Simulation summary

NaAg3Cl4 (space group Pm-3m) | PBEsol | atomic volume 20 Å3/atom
CuAl$_{4}$ (space group I4/mmm) | PBE+rVV10L | atomic volume 15 Å3/atom
B$_{3}$N$_{2}$As (space group I$\bar{4}$m2), uniaxial [100] strain of -2% | PET-MAD-S 1.6+D3(BJ) (machine-learned potential) | atomic volume 8 Å3/atom
Si$_{3}$HfCN$_{3}$ (space group P4mm) | PBEsol | atomic volume 9 Å3/atom
ordered AlSb$_{0.5}$P$_{0.5}$ (space group R$\bar{3}$m) | PBE | atomic volume 20 Å3/atom
ordered Ga$_{0.5}$Al$_{0.5}$P (space group R3m) | PET-OMat-S+D3(BJ) (machine-learned potential) | atomic volume 20 Å3/atom
ordered Al$_{0.5}$In$_{0.5}$N (space group R$\bar{3}$m) | PET-OMat-S (machine-learned potential) | atomic volume 11 Å3/atom
TiMoN (space group P3m1) | PBEsol | atomic volume 12 Å3/atom
B$_{2}$PSb (space group R3m) | PBEsol | atomic volume 15 Å3/atom
Mg4PbSi (space group P4/mmm) | LDA | atomic volume 23 Å3/atom
cubic Laves phase SrIr$_{2}$ | r2SCAN | atomic volume 19 Å3/atom
NaCl-type caesium hydride | rSCAN | atomic volume 32 Å3/atom [measured: volume 32.40 Å³/atom (diffraction)]